Calculated properties

## Co2ZrSi2 (I4/mmm), +1.5% biaxial strain in the (100) plane
r²SCAN results
average volume per atom: 14 Å^3/atom

## Sn4CuAu2Ni (C2/m)
PBEsol results
average volume per atom: 20 Å^3/atom

## NbNaCs2OF5 (I4mm), ε_[110] = +0.5%, uniaxial
PBEsol results
average volume per atom: 17 Å^3/atom

## Ni4ZrHf2Si4 (Immm), ε_[001] = -1%, uniaxial
HSE06 results
average volume per atom: 14 Å^3/atom

## Hf2SnO (Fdd2), at 2 GPa
r²SCAN results
average volume per atom: 18 Å^3/atom

## B7NP3As3 (R3m)
PBEsol results
average volume per atom: 12 Å^3/atom

## Nb4SSe6Te (Cm)
r2SCAN+D3(BJ) results
average volume per atom: 23 Å^3/atom

## Nb3Si2 (P4/mbm), pressurized to 15 GPa
r²SCAN results
average volume per atom: 15 Å^3/atom

## PS2 (P-3m1)
SCAN+rVV10 results
average volume per atom: 18 Å^3/atom

## WZn6 (Fm-3m)
LDA results
average volume per atom: 15 Å^3/atom

## niobium pentafluoride (P4/n), pressurized to 1.5 GPa
HSE06+D3 results
average volume per atom: 13 Å^3/atom
observed: NbF5 (C2/m) at ambient pressure: volume 14.72 Å³/atom (diffraction)

## CsTe (P-62m), pressurized to 0.5 GPa
PET-OMat-S (machine-learned potential) results
average volume per atom: 53 Å^3/atom

## Ni2AgIO6 (R3), -2% biaxial strain parallel to (0001)
PET-OMat-S (machine-learned potential) results
remark: not the ground state
average volume per atom: 12 Å^3/atom

## NiCs2H5 (P4/mmm)
HSE06 results
average volume per atom: 19 Å^3/atom

## Al2GeSe (I-42d), at 4 GPa
WC results
average volume per atom: 22 Å^3/atom

## SnCrSrPbO6 (F-43m)
MACE-MPA-0 (machine-learned potential) results
average volume per atom: 13 Å^3/atom

## Nb3HfSi2C6 (P3m1)
PBEsol results
average volume per atom: 13 Å^3/atom

## C4H5NO4S (P-1), +3% biaxial strain in the (001) plane
PET-OMat-S+D3(BJ) (machine-learned potential) results
average volume per atom: 10 Å^3/atom
observed: unstrained C4H5NO4S (P-1): volume 10.29 Å³/atom (150 K, diffraction)

## stannite copper cadmium tin selenide
r²SCAN results
average volume per atom: 25 Å^3/atom
observed: volume 24.26 Å³/atom (diffraction)

## La3BiSe2 (P-3m1), at 0.5 GPa
vdW-DF2 results
average volume per atom: 34 Å^3/atom

## Zn4SeSTe2 (C2)
PBEsol results
average volume per atom: 24 Å^3/atom

## C14H16N2O6 (P-1), pressurized to 8 GPa
HSE06+D3(BJ) results
average volume per atom: 7 Å^3/atom
observed: C14H16N2O6 (P-1) at ambient pressure: volume 9.51 Å³/atom (298 K, diffraction)

## Mg2PbHgTe4 (C2/m)
r²SCAN results
average volume per atom: 29 Å^3/atom

## Ag2TeCl6 (R-3), -0.5% biaxial strain in the (11-20) plane
r2SCAN+D3(BJ) results
average volume per atom: 25 Å^3/atom